First-principles data

| Compound | Symmetry | System | Functional | Remark | Result | experiment |
|---|---|---|---|---|---|---|
| dhcp aluminum | - | +1% (0001) biaxial strain | r2SCAN | - | minimum optical phonon frequency ω_min at the Γ point (imaginary modes negative) 97.03 cm⁻¹ | - |
| ordered Mg0.5Zn0.5SiAs2 | I-4 | uniaxially strained by -2.4% along [110] | PBEsol | - | volume per atom 22.2 Å³ per atom | - |
| body-centered cubic niobium | - | under 4 GPa | GFN1-xTB (tight binding) | - | volume per atom 18.4 Å³ per atom | Nb (Im-3m) at ambient pressure: volume 18.56 Å³/atom (diffraction) |
| ordered Mg0.5Zn0.5O | P3m1 | ε_biax = +3% in the (0001) plane, all other strains zero | revPBE | - | electron band mass 0.24 m0 | - |
| PdPt3Si4 | Pm | ε_biax = +2.25% in the (010) plane, all other strains zero | LDA | doubtful | strain energy Es 18.45 meV/atom | - |
| Al3PAsSb | P3m1 | - | MS2 | doubtful: it includes the strain energy of another functional's geometry | enthalpy of formation -0.47 eV/atom | - |
| TiSi2O6 | C2 | -0.75% (001) biaxial strain | HSEsol | - | theoretical electronic band gap 5.94 eV | - |
| ordered Sn0.5Ge0.25Si0.25O2 | Cmmm | -1.5% (010) biaxial strain | PBEsol | without LO-TO splitting | maximum zone-center phonon frequency (no LO-TO splitting) 837 cm⁻¹ | - |
| FeNaGe3O8 | P-1 | - | PBE+U | - | volume per atom 15.3 Å³ per atom | - |
| pentamolybdenum trisilicide | P63/mcm | uniaxially strained by -3% along [0001], zero transverse strain | r2SCAN | - | theoretical electronic band gap 0.00 eV | unstrained Mo5Si3 (I4/mcm): band gap 0 eV (metallic, no gap) |
| B1 zinc oxide | - | +1% (111) biaxial strain | GW (G₀W₀@LDA) | - | theoretical smallest direct gap 3.114 eV | unstrained ZnO (adamantine, P63mc): band gap 3.3 eV (300 K) |
| B5P2As2Sb | I-4m2 | - | GFN1-xTB (tight binding) | - | polycrystalline shear modulus in the Voigt-Reuss-Hill approximation 117.7 GPa; Young's modulus (Voigt–Reuss–Hill average) 281.0 GPa; C11 333.5 GPa; C12 38.04 GPa; C13 89.19 GPa; C33 275.4 GPa | - |
| CuSnO2 | - | atomically thin sheet, uniaxial strain εyy = +1.2%, y in-plane and ⊥ shortest lattice vector | PBE | - | in-plane uniaxial stress (+ tensile, − compressive) 0.622 N/m | - |
| Ge2CO2 | - | sheet, -3% biaxial strain in its plane | PBEsol | - | minimum optical phonon frequency ω_min at the Γ point (imaginary modes negative) 158.0 cm⁻¹ | - |
| WNbC | P3m1 | uniaxially strained by +1% along [11-20], zero transverse strain | PBEsol | - | mean nearest-neighbour (NN) spacing 2.132 Å; smallest first-neighbour distance of niobium 2.166 Å; maximum first-shell Nb–neighbour separation r_max 2.176 Å | - |
| Li2Ti2VO7 | P21/m | - | PBE+U | - | lattice parameter along the a axis 7.536 Å; lattice parameter b 3.787 Å; lattice constant c 9.425 Å; conventional unit cell angle β 97.20 ° | - |
| platinum diselenide | - | atomically thin sheet, uniaxial strain εyy = +1%, y in-plane and ⊥ shortest lattice vector | HSEsol | - | theoretical electronic band gap 1.86 eV | - |
| ordered Ga0.5Al0.5Sb | Pm | uniaxially strained by +1.6% along [010] | HSE06@PBE | - | theoretical smallest direct gap 0.946 eV | - |
| MgZnNF | P-6m2 | - | HSE06 | - | theoretical electronic band gap 1.06 eV | - |
| ordered MoS1.25Se0.25Te0.5 | P3m1 | ε_biax = -4.5% in the (0001) plane, all other strains zero | LDA | - | theoretical electronic band gap 0.00 eV | - |
| TiScC2 | R-3m | uniaxially strained by -2% along [0001] | PBE | - | volume per atom 11.3 Å³ per atom | - |
| PdGdKO3 | C2/m | - | PBE+U | - | net spin moment 1.17 Bohr magnetons per atom | - |
| Al7CuRu8 | I4/mmm | ε_biax = +1.5% in the (001) plane, all other strains zero | r2SCAN | - | mean nearest-neighbour (NN) spacing 2.593 Å; smallest first-neighbour distance of aluminum 2.602 Å; maximum first-shell Al–neighbour separation r_max 2.624 Å | - |
| bismuth monotelluride | R-3m | - | r2SCAN+D4 | - | volume per atom 32.7 Å³ per atom | BiTe (P-3m1): volume 33.94 Å³/atom (diffraction) |